Computed values

Compound	Space group	Case	Theory	Remark	Result	experimental value
GeHf2O6	C222, No. 21	(100)-plane biaxial strain: +1.5%	HSE06@PBE	-	calculated minimum direct band gap 6.065 eV	-
Ti3GeO8	P3m1, No. 156	(11-20)-plane biaxial strain: +2%	GFN1-xTB (tight binding)	-	V/N 21.3 Å^3/atom	-
AlIn3P2As2	Cm, No. 8	(100)-plane biaxial strain: +1.5%	DFT (PBEsol)	-	cell parameter a 13.63 Å; lattice parameter b 4.209 Å; unit-cell edge length c 7.305 Å; D_calc 4.698 g/cm^3; mean nearest-neighbour distance 2.502 Å; d_min(In–first shell) 2.554 Å	-
wurtzite magnesium telluride	-	(11-20) plane strained biaxially by +2.4%, remaining dimensions unchanged	r2SCAN+rVV10	-	energy difference ΔE with respect to the unstrained lattice 9.967 meV/atom; average in-plane stress (tensile positive) 1.931 GPa	-
Pt2Si	I4/mmm	+1% biaxial strain in the (001) plane	DFT (PBEsol)	-	cell parameter a 3.969 Å; unit-cell edge length c 5.864 Å; D_calc 15.04 g/cm^3; mean nearest-neighbour distance 2.467 Å; d_min(Pt–first shell) 2.467 Å; longest Pt–neighbour distance in the first coordination sphere 2.932 Å	unstrained Pt2Si (α, ZrH2 type, I4/mmm): density = 15.196 g/cm³ (at 34 at.% Si, X-ray density); unstrained Pt2Si (I4/mmm): a = 3.948, c = 5.963 Å (diffraction)
VHfO4	Pmc2_1, No. 26	+1% uniaxial deformation along [001], cell otherwise fixed	DFT-LDA	-	magnetic moment per atom 0.14 μB/atom	-
AlIn2ScN4	Cm, No. 8	-	DFT (PBE)	-	V/N 14.2 Å^3/atom	-
SnSiO4	Cmmm, No. 65	-	CHGNet 0.3.0+D3(BJ) (machine-learned potential)	-	V/N 10.0 Å^3/atom	-
VMo2N3	P-6m2	-	DFT (PBE)	-	electronic density of states near the Fermi level (within about 0.4 eV) 0.490 states/eV per atom	-
Al3PAsSb	Cm, No. 8	-	DFT (PBEsol)	doubtful	hole effective mass mh* harmonically averaged over directions 0.404 m0	-
iron mononitride	P6_3/mmc, No. 194	-	DFT-LDA	-	electronic density of states near the Fermi level (within about 0.2 eV) 0.617 states/eV per atom; avg. Fermi velocity vF 3.457 10⁵ m/s; near-EF spin polarization -42.39 %; maximum atom-resolved spin moment 1.530 μB	-
Pb2MnNbSi2	C2/m, No. 12	-	revPBE	-	magnetic moment per atom 0.55 μB/atom	-